Simulation summary

PBEsol run on tetragonal lead titanate in P4mm, (001) plane strained biaxially by +1.6% finished: average volume per atom = 12.5 Å^3/atom; vs measured: unstrained PbTiO3 (P4mm): volume = 12.67 Å³/atom (158 K, diffraction)
PET-MAD-S 1.6 (machine-learned potential) run on Al3Cd in P-6m2 (remark: without LO-TO splitting) finished: ω_max(Γ) = 309 cm-1
PBE+D3(BJ) run on beta-silicon nitride finished: calculated minimum direct band gap = 4.374 eV; vs measured: Si3N4 (c (cubic), Fd-3m): band gap = 4.8 eV
r2SCAN+D3(BJ) run on GaInS2 in R3m finished: CBM effective mass = 0.20 m_0
PBEsol run on rutile HfO2 in P42/mnm finished: ΔH_f = -3.66 eV per atom; vs measured: HfO2 (monoclinic, P21/c): formation enthalpy = -1144.7 kJ/mol (298 K)
PBEsol run on CoNi2Cu in P2/m, -3.6% biaxial strain in the (010) plane finished: electronic DOS in a window of about ±0.2 eV centered on the Fermi energy = 1.287 states/eV per atom, mean Fermi velocity ⟨v_F⟩ = 2.359 10⁵ m/s, spin polarization around the Fermi energy = -72.70 %, largest on-site spin moment = 1.661 Bohr magnetons, strain energy E_s = 40.48 meV atom⁻¹
MACE-MPA-0 (machine-learned potential) run on BiAg2AsO6 in R3 (remark: doubtful: it relaxed to a cell whose proportions differ from the given one's by over 8%) finished: lowest zone-center optical phonon frequency (negative if imaginary) = 51.20 cm-1
MACE-MPA-0 (machine-learned potential) run on Hf3ZrO8 in Pmm2, +2.4% biaxial strain in the (100) plane finished: average volume per atom = 11.7 Å^3/atom
mBJ run on Na2H4NiSe2O10 in P-1, +2% biaxial strain in the (100) plane, other dimensions held finished: magnetic moment = 0.11 μ_B/atom
rev-vdW-DF2 run on TaMoS3Se in P3m1, -1% uniaxial strain along [1-100] finished: electronic DOS in a window of about ±0.2 eV centered on the Fermi energy = 0.432 states/eV per atom, strain energy E_s = 1.129 meV atom⁻¹, uniaxial tensile stress (negative in compression) = -1.756 GPa
PBEsol run on ZrBaTe3 in P63/mmc finished: ΔH_f = -1.18 eV per atom
HSEsol run on cubic calcium titanate in Pm-3m, +2% biaxial strain parallel to (001), zero out-of-plane strain finished: calculated minimum direct band gap = 3.702 eV; vs measured: unstrained CaTiO3 (orthorhombic perovskite, Pnma): smallest direct gap = 3.5 eV (Gamma-Gamma, approximate)
r2SCAN run on TiY3O6 in P-62m, +2.25% biaxial strain parallel to (0001), zero out-of-plane strain finished: calculated VBM–CBM gap = 0.00 eV
PBEsol run on NbTaK2O6 in P4/mmm, (001) plane strained biaxially by +1% finished: lowest zone-center optical phonon frequency (negative if imaginary) = -222.9 cm-1, average high-frequency dielectric constant = 6.070, directionally averaged long-wavelength refractive index = 2.464; vs measured: KTa0.5Nb0.5O3 (alloy): refractive index = 2.275 (film, at 488 nm)
PBE+D3(BJ) run on HfSSe in P-3m1, under an applied pressure of 4 GPa finished: average volume per atom = 21.0 Å^3/atom
revPBE run on SnSi2Ge3 in P3m1 finished: lowest zone-center optical phonon frequency (negative if imaginary) = 56.32 cm-1
HSE06@PBE run on GaBP2 in P3m1 finished: calculated VBM–CBM gap = 1.02 eV
PET-OMAD-S (machine-learned potential) run on GaZn4AuOs2 in R-3m finished: average volume per atom = 14.0 Å^3/atom
PBEsol run on AlGaInN3 in P3m1, (0001) plane strained biaxially by -1.5% finished: a-axis lattice constant = 3.217 Å, c-axis lattice parameter = 16.22 Å, mass per unit volume = 5.793 g/cm³, mean nearest-neighbor separation = 1.939 Å, shortest center-to-vertex distance in the Ga coordination polyhedron = 1.916 Å, largest Ga–ligand distance in the first coordination shell = 1.969 Å
PBEsol run on HgCdSTe in P3m1, +1.5% uniaxial strain along [11-20] finished: mean transverse strain ε_trans = -0.544 %
revPBE run on AlGaP2 in P3m1 finished: bulk modulus K = 77 GPa
rev-vdW-DF2 run on WGe in P213 finished: electronic DOS in a window of about ±0.4 eV centered on the Fermi energy = 0.622 states/eV per atom
PBE run on In3Au2Sb in R3m, (0001) plane strained biaxially by -2.25% finished: electronic DOS in a window of about ±0.2 eV centered on the Fermi energy = 0.403 states/eV per atom, mean in-plane stress σ_∥ (positive = tensile) = -1.292 GPa
PBE0 run on VMn2BiO7 in Cm, (001) plane strained biaxially by +2% finished: calculated VBM–CBM gap = 2.48 eV
HSE06@PBE run on GaAlO3 in R3c, -0.8% biaxial strain in the (0001) plane finished: calculated minimum direct band gap = 5.500 eV; vs measured: GaAlO3 (alloy, R-3c): band gap = 6.45 eV (film, XPS energy-loss onset)
GW (G0W0 from PBE) run on GeSiS4 in P-4m2 finished: calculated VBM–CBM gap = 2.65 eV
PBE run on hexagonal-diamond Ge in P63/mmc, -2% biaxial strain in the (0001) plane finished: strain energy E_s = 9.767 meV atom⁻¹, mean in-plane stress σ_∥ (positive = tensile) = -3.341 GPa
PBEsol+D3(BJ) run on CaSnO2 in P4mm (remark: doubtful: it relaxed to a cell whose proportions differ from the given one's by over 8%) finished: ΔH_f = -2.16 eV per atom
mBJ run on Au2O3 (gold(III) oxide) in Fdd2 finished: calculated VBM–CBM gap = 1.92 eV
PBE run on MoSSe, 2D sheet (remark: doubtful) finished: conduction band minimum below the vacuum level = 4.50 eV
PBE+D3(BJ) run on zinc-blende GaP in F-43m finished: Poisson's ratio (Hill) = 0.238, Vickers hardness predicted by an empirical model = 7.992 GPa, polycrystalline longitudinal sound velocity = 6.092 km/s, v_t (polycrystal) = 3.574 km/s, elastic Debye temperature θ_D = 433.3 K; vs measured: Poisson's ratio = 0.305 (298 K), Vickers hardness = 940 kgf/mm², or 9.22 GPa (sphalerite, 50 g load, square pyramid), longitudinal speed of sound = 6.32 km/s (298 K), transverse speed of sound = 3.75 km/s, Debye temperature = 468 K (zincblende)
PBE run on TlBiS2 (thallium bismuth sulfide) in R-3m, (0001) plane strained biaxially by +0.75% finished: ε_zz (z normal to the (0001) plane) = -0.727 %